First-principles data

Ba$_2$SrP$_2$O$_6$ (space group C2/m, no. 12); SevenNet-0 (machine-learned potential); atomic volume 17.4 Å^3/atom
Y$_2$GaAg (space group Fm$\bar{3}$m, no. 225); PET-OMAD-S (machine-learned potential); atomic volume 22.6 Å^3/atom
Ga4N3Sb (space group P3m1); GFN1-xTB (tight binding); atomic volume 16.1 Å^3/atom
Zr$_3$S$_2$Se$_4$ (space group P3m1, no. 156); r²SCAN+D3(BJ); atomic volume 24.6 Å^3/atom
Hf$_5$Ag (space group P4/mmm, no. 123); MS2; atomic volume 20.6 Å^3/atom
gamma-TiCu (space group P4/nmm); DFT (PBEsol); atomic volume 13.8 Å^3/atom [experiment: volume 14.22 Å³/atom (diffraction)]
TiClI$_3$ (space group P6$_3$mc, no. 186), P = 6 GPa; r²SCAN+D3(BJ); atomic volume 30.7 Å^3/atom
TiMo$_4$ (space group R$\bar{3}$m, no. 166); hybrid DFT (HSE06); atomic volume 15.4 Å^3/atom
NbCdBr4 (space group C2/m); r²SCAN+D3(BJ); atomic volume 27.1 Å^3/atom
CaY$_2$SbN (space group P4/mmm, no. 123); PET-MAD-S 1.6 (machine-learned potential); atomic volume 22.3 Å^3/atom
ZrMo$_2$Se$_8$ (space group P$\bar{3}$m1, no. 164); r²SCAN+D3(BJ); atomic volume 28.5 Å^3/atom
Ca2Sn3O8 (space group C2/m), -2% uniaxial strain along [010]; optB88-vdW; atomic volume 14.3 Å^3/atom
HfGeTe (space group P4/nmm, no. 129); MACE-MPA-0 (machine-learned potential); atomic volume 21.1 Å^3/atom [experiment: volume 21.22 Å³/atom (diffraction)]
MgBeSnPbP$_2$As$_2$ (space group P1, no. 1); DFT (r2SCAN); atomic volume 24.1 Å^3/atom
TiRh2In (space group Fm-3m); DFT (r2SCAN); atomic volume 15.5 Å^3/atom
Hf$_3$NbAl$_2$ (space group C2/m, no. 12); PET-OMAD-S (machine-learned potential); atomic volume 18.7 Å^3/atom